Within PET-OMAD-S (machine-learned potential), Pb4SSe2Te (P2/m) (1.5 GPa) is found to have a volume of 28.2 Å³ per atom.
K2MoOCl5 (I4mm) was studied in HSE, where its volume equals 26.9 Å³ per atom. Experiment gives K2MoOCl5 (Pnma) a volume of 25.21 Å³/atom (diffraction).
Within DFT-LDA, ordered SnS0.75Se0.25 (Amm2) (remark: doubtful: it includes the strain energy of another functional's geometry) is found to have a formation energy of -0.51 eV per atom.
YAu3Si2 (P6/mmm) was studied in AM05, where its formation energy equals -0.34 eV per atom.